Simulation summary

Q: What does r2SCAN+U+rVV10 give for the thallium nickel rhodium chloride TlNiRhCl6 [No. 149]?
A: The calculated least direct gap is 2.08 eV and the calculated band gap with spin-orbit coupling is 1.86 eV.

Q: What does r2SCAN+rVV10 give for C14H17Cl3CuN2O2 [No. 2]?
A: The mean Bader charge (N) is -0.87 e, the mean Bader charge (H) is 0.04 e, the mean Bader charge (Cu) is 1.15 e, the mean Bader charge (C) is 0.20 e, the mean Bader charge (O) is -1.20 e and the mean Bader charge (Cl) is -0.19 e.

Task: estimate the r2SCAN meta-GGA result for the praseodymium ruthenium boride PrRu3B2 [No. 191].
Answer: reflectance (450 nm) 45 %, reflectance (550 nm) 43 %, reflectance (633 nm) 55 % and reflectance (650 nm) 57 %

Q: What does HSE06 hybrid DFT give for the barium lead tungsten oxide Ba2PbWO6 [No. 12]?
A: The calculated band gap is 2.9 eV.

Task: estimate the r2SCAN meta-GGA result for the gadolinium cobalt germanide Gd2Co3Ge5 [No. 15].
Answer: electrons per atom (filled shells, Gd 5d) 2.3, band centre from the Fermi level (filled shells, Gd 5d) -3.12 eV, electrons per atom (filled shells, Gd 4f) 7.1, band centre from the Fermi level (filled shells, Gd 4f) -5.21 eV, electrons per atom (filled shells, Co 3d) 8.0 and band centre from the Fermi level (filled shells, Co 3d) -1.84 eV

Task: estimate the r2SCAN meta-GGA result for the tungsten rhodium boride W2RhB2 [No. 71].
Answer: volume 11 Å³ per atom

Task: estimate the r2SCAN meta-GGA result for strontium hexafluoroarsenate [No. 122].
Answer: mean Bader basin volume (Sr) 16.8 Å³, mean Bader basin volume (As) 5.0 Å³ and mean Bader basin volume (F) 15.5 Å³

Q: What does r2SCAN meta-GGA give for V3Fe2 [P4/mmm]?
A: The magnetisation is 0.24 T and the spin polarisation at Fermi level is 15 %.

Q: What does r2SCAN meta-GGA give for intermetallic MgIn2Ga3 [No. 15]?
A: The nearest neighbours (Ga–Ga) is 2.75 Å, the nearest neighbours (In–Ga) is 2.90 Å and the nearest neighbours (Mg–Ga) is 2.94 Å.

Task: estimate the r2SCAN meta-GGA result for V3CrMn4 [P4/mmm].
Answer: absorption of a small sphere in water (400 to 700 nm) 11 μm²/μm³ and absorption of a small sphere in water (700 to 1350 nm) 5.7 μm²/μm³

Task: estimate the r2SCAN meta-GGA result for NiCuAu [C2/m].
Answer: mean Bader basin volume (Ni) 11.1 Å³, mean Bader basin volume (Cu) 11.0 Å³ and mean Bader basin volume (Au) 17.5 Å³

Task: estimate the r2SCAN+rVV10 result for C2H4N4S [No. 14].
Answer: volume 10 Å³ per atom
When it is measured, the volume is 10.84 Å³/atom (298 K, diffraction).